DFT results

Cu4Zn2Sn2Se7S (space group P1, triclinic), under 4.5 GPa by r²SCAN => min. optical phonon freq. at Γ (imag. as negative) 35.27 cm⁻¹
CsRbP2F8 (space group C2, monoclinic), in the unit cell of CsRbAs2F8 by PBE0 => computed direct gap Eg,dir 7.048 eV
Sr2PdH4 (space group I4/mmm, tetragonal) by r²SCAN => effective mass of electrons 0.43 m0
α-GeSe, -1.5% equibiaxial strain in (001), other strain components zero by rVV10 (remark: without LO-TO splitting) => highest Γ-point phonon frequency 212 cm⁻¹; vs expt.: unstrained GeSe (gamma, hexagonal layered, P63mc): highest zone-centre phonon 269 cm⁻¹ (Raman spectroscopy)
Cr2RhAu5 (space group I4/mmm, tetragonal) by GGA-PBEsol => B0 176 GPa
SnGeO2 (space group P4mm), -4.5% biaxial strain in the (001) plane by DFT-LDA => total energy per atom referenced to zero strain 46.74 meV/atom, average in-plane normal stress (+ tensile, − compressive) -12.24 GPa
ordered W0.75Mo0.25N (space group P-6m2, hexagonal) by HSE => volume per atom 10.0 Å³ per atom
BeCd2Se3 (space group Cc, monoclinic) by GGA-PBEsol => computed direct gap Eg,dir 1.247 eV
Pb4SSe2Te (space group R3m, rhombohedral), under 1.5 GPa by GFN1-xTB (tight binding) => min. optical phonon freq. at Γ (imag. as negative) 27.88 cm⁻¹
Ga5AsSb4 (space group I-4m2) by r²SCAN => B0 57 GPa
Li2LaRhO4 (space group P2/m, monoclinic) by GGA-PBEsol (remark: without LO-TO splitting) => highest Γ-point phonon frequency 594 cm⁻¹
WAu6Sn (space group P4/mmm, tetragonal) by PET-OMat-S (machine-learned potential) => formation energy 0.28 eV per atom